Computed values

[r2SCAN meta-GGA] beta-MnO2 in P42/mnm: density = 5.25 g/cm³, energy above competing phases = -98 meV/atom, cohesive energy = 4.98 eV/atom; vs experiment: density 5.203 g/cm³ (pyrolusite, X-ray), cohesive energy 4.4716 eV per atom (tetragonal, 0 K)
[r2SCAN meta-GGA] Mg₆Ge₂Si in Immm: density = 2.75 g/cm³, energy above competing phases = 0 meV/atom, cohesive energy = 2.82 eV/atom
[r2SCAN+rVV10] BaMgGe in P4/nmm: bulk modulus = 37 GPa
[r2SCAN+rVV10] ScSbTe in Pnma, (102) surface: surface energy = 0.7 J/m2
[an index that was given by hand] Gd₃AsS₂ in P3̄m1, gap: HSE06, wavelength: 193, period: 100, width: 30, height: 150 (remark: with an index that was given by hand): wire-grid extinction ratio at 193 nm = 18.8 dB, wire-grid transmittance at 193 nm = 32 %, film's refractive index n at 193 nm = 1.49, film's extinction coefficient k at 193 nm = 2.40
[AMSET without the carriers' screening of phonons (r2SCAN's bands fitted to HSE06's, with spin-orbit coupling)] ZnIn₂SnP₄ in I4̄, temperature: 600, bands: hse06, carriers: electrons, doping: 19: mobility of electrons at 600 K by AMSET = 606 cm²/(V s), mobility of electrons at 600 K by AMSET along the second-best axis = 610 cm²/(V s), share of polar phonons in the pure crystal's scattering of electrons at 600 K = 94 %, rate at which polar phonons scatter electrons in the pure crystal at 600 K = 20.9 per ps, mobility with 10¹⁹ electrons per cm³ at 600 K by AMSET = 297 cm²/(V s), conductivity with 10¹⁹ electrons per cm³ at 600 K by AMSET = 476 S/cm
[AMSET without the carriers' screening of phonons (r2SCAN's bands fitted to HSE06's, with spin-orbit coupling)] ZnBe₂S₃ in Fdd2: share of polar phonons in the pure crystal's scattering of electrons at 600 K = 97 %, ratio of the best axis's peak power factor with electrons at 600 K by AMSET to the worst axis's at that doping = 1.2, peak power factor with electrons at 600 K by AMSET along the best axis = 14.7 μW/(cm K²), conductivity with 10¹⁹ electrons per cm³ at 600 K by AMSET = 50 S/cm, mobility with 10¹⁹ electrons per cm³ at 600 K by AMSET = 31 cm²/(V s)
[r2SCAN meta-GGA] Cd3ZnO4 in Pmn21: calculated band gap = 0.3 eV; vs experiment: Cd3ZnO4 (alloy, Fm-3m): optical gap 2.8 eV